With MACE-MPA-0 (machine-learned potential), we obtain for As on the Pb site in tetragonal Ca<sub>2</sub>Au<sub>2</sub>Pb (No. 127) (1 in 6) a substitution energy of -0.13 eV.
In the lab, bulk InS (orthorhombic, Pnnm) shows a band gap of 2.07 eV (4.2 K). Calculations on a sheet of InS (P63/mmc) (3 layers) with HSE06@PBE yield a calculated bandgap of 1.85 eV.
Calculations on tetragonal BiMoN<sub>3</sub> (No. 99) with rev-vdW-DF2 yield a near-Fermi-level density of states (DOS, window half-width ≈ 0.2 eV) of 0.130 states/eV per atom.
Calculations on Hf on the Y site (site 1 of 2) in monoclinic ordered YSc<sub>0.5</sub>In<sub>0.5</sub>N<sub>2</sub> (No. 10) (1 in 8) with PBEsol yield an a-axis length of 5.721 angstrom, a unit-cell parameter b of 3.330 angstrom, a c of 5.781 angstrom, an avg. dopant–NN distance (6 neighbors) of 2.262 angstrom and a volume change per atom of -1.503 %.
Measurements on WSSe (P3m1) find an optical gap of 1.84 eV (film, 1 layer, photoluminescence band centre). Calculations on 2H-WSSe with rev-vdW-DF2 yield a calculated bandgap of 0.89 eV.
With PET-OMat-S (machine-learned potential), we obtain for Ni2Cu (P-3m1) a volume per atom of 11.0 Å³/atom.
With revPBE, we obtain for a neutral Si monovacancy in hexagonal Zr<sub>3</sub>W<sub>2</sub>Si<sub>3</sub> (No. 193) (32-atom cell) a near-Fermi-level density of states (DOS, window half-width ≈ 0.4 eV) of 0.533 states/eV per atom.
In the lab, ZrO2 (monoclinic, P21/c) shows a mean surface energy of 3.4 J/m² (surface enthalpy, anhydrous surface, averaged over facets, calorimetry on nanoparticles). Calculations on the (100) surface of ZrO2 (Pca21) (7.9 Å film) with PBEsol (remark: doubtful: the cells may differ in a second way, such as a distortion that only some of them made, so their differences needn't come from the stated change) yield a γ<sub>surf</sub> of 1.37 J/m2.
Measurements on Si3N4 (P63/m) find a formation enthalpy of -828 kJ/mol (powder, 298.15 K, fluorine combustion calorimetry). Calculations on beta-silicon nitride with PBEsol+D3 (remark: doubtful: it includes the strain energy of another functional's geometry) yield a ΔE<sub>f</sub> of -1.42 eV per atom.
Calculations on a neutral Si monovacancy (site 2 of 2) in monoclinic ordered Hf<sub>0.5</sub>Zr<sub>0.5</sub>SiO<sub>4</sub> (No. 6) (24-atom cell) with PBE (remark: doubtful) yield a net μ<sub>spin</sub> per cell of 4 Bohr magnetons.
Calculations on monoclinic ScInSi<sub>2</sub>O<sub>7</sub> (No. 5) with PBEsol yield an a-axis length of 6.570 angstrom, a unit-cell parameter b of 8.581 angstrom, a c of 4.717 angstrom, a mass density of 4.197 g/cm³, an average nearest-neighbour interatomic distance of 1.720 angstrom and a mean In–neighbor distance (6 nearest neighbors) of 2.180 angstrom.
With PBE, we obtain for the (010) surface of NiSi (Pmmn) (14.7 Å film) an average nearest-neighbour interatomic distance of 2.334 angstrom, a vertical distance between the film's topmost and bottommost nuclei of 13.13 angstrom and a shortest interatomic contact of 2.278 angstrom.
With PBE+D3(BJ), we obtain for a sheet of 6R-TaS2 (R3m) (3 layers) a near-Fermi-level density of states (DOS, window half-width ≈ 0.2 eV) of 0.536 states/eV per atom.
Calculations on monoclinic CaMgH<sub>4</sub> (No. 11) with SCAN yield an effective mass of electrons of 0.79 m_e.
Calculations on Ga substituting for Cd in CaCdO2 (P4/mmm) (under +3.6% of biaxial strain in the (001) plane, 1 in 8) with optB88-vdW yield a calculated gap between the highest occupied and lowest unoccupied levels of 0.000 eV.
With HSE06@PBE, we obtain for a two-dimensional (2D) nanosheet of monoclinic ordered Mg<sub>0.5</sub>Zn<sub>0.5</sub>H<sub>2</sub>O<sub>2</sub> (No. 10) (2 layers) a valence band maximum below the vacuum level of 5.48 eV.
Calculations on Ga3AlN4 (P3m1) with MACE-MPA-0 (machine-learned potential) yield a volume per atom of 11.4 Å³/atom.
With PBE, we obtain for an orthorhombic ordered In<sub>0.5</sub>Ga<sub>0.5</sub>N(100) slab (No. 31) (5.1 Å film) a valence band maximum below the vacuum level of 5.28 eV.
With PBEsol, we obtain for an orthorhombic VNbS<sub>4</sub>(010) slab (No. 65) (4.1 Å film) an electron work function of 5.45 eV.
With PBE, we obtain for trigonal In<sub>2</sub>GaPAs<sub>2</sub> (No. 156) (remark: without LO-TO splitting) an ω<sub>max</sub>(Γ) of 301 1/cm.
Calculations on a sheet of SnBiSbTe4 (R3m) (1 layer) with LDA (remark: doubtful) yield a valence band maximum below the vacuum level of 5.14 eV.
Calculations on tetragonal ordered CoGe<sub>0.4</sub>Si<sub>0.6</sub> (No. 123) with MACE-MPA-0 (machine-learned potential) yield an elastic stiffness c44 of 19.47 GPa.
Calculations on a sheet of Bi3SbSe6 with LDA yield a CBM depth below vacuum of 5.13 eV.
Calculations on rhombohedral ZrSn<sub>3</sub>O<sub>8</sub> (No. 148) with PBEsol (remark: doubtful: the cell and its end members may not have kept one structure) yield a mixing energy relative to SnO<sub>2</sub> and ZrO<sub>2</sub> in the Pa-3 structure of 29.14 meV/atom.
Calculations on the (001) surface of CrB-type NbB (Cmcm) (6.3 Å film) with PBEsol yield an average nearest-neighbour interatomic distance of 2.041 angstrom, a vertical distance between the film's topmost and bottommost nuclei of 4.604 angstrom and a shortest interatomic contact of 1.770 angstrom.
Calculations on a (0001) thin film of nickel (about 10 Å thick) with vdW-DF2 yield a magnetization M of 0.64 μB/atom.
Calculations on monoclinic HfTi<sub>2</sub>MoN<sub>2</sub> (No. 5) with r²SCAN (remark: doubtful: the cell and its end members may not have kept one structure) yield a mixing energy relative to Ti<sub>3</sub>MoN<sub>2</sub> and Hf<sub>3</sub>MoN<sub>2</sub> in the Imm2 structure of 0.433 meV/atom.
With PET-OMat-S (machine-learned potential), we obtain for Nb2W3C2N3 (P3m1) a G<sub>H</sub> of 197.7 GPa, a Hill-averaged Young's modulus of 496.2 GPa, an elastic stiffness c11 of 608.8 GPa, an elastic stiffness c12 of 196.4 GPa, an elastic stiffness c13 of 181.4 GPa and an elastic stiffness c33 of 702.8 GPa.
With PBEsol, we obtain for Ba on the La site in hexagonal La<sub>2</sub>CuSi<sub>3</sub> (No. 187) (1 in 8) a substitution energy of 1.59 eV.
With rSCAN, we obtain for Zr on the Hf site (site 1 of 3) in tetragonal Hf<sub>5</sub>TiN<sub>6</sub> (No. 123) (20% Zr) a near-Fermi-level density of states (DOS, window half-width ≈ 0.4 eV) of 0.326 states/eV per atom.
With RPBE, we obtain for Y on the Ca site in tetragonal ordered Sr<sub>0.5</sub>Ca<sub>0.5</sub>F<sub>2</sub> (No. 123) (1 in 4) a calculated max. energy gap near E<sub>F</sub> of 6.567 eV and a calculated gap between the highest occupied and lowest unoccupied levels of 0.000 eV.
With MACE-MPA-0 (machine-learned potential), we obtain for Al4AsP3O16 (I-4) a bulk modulus of 23 GPa.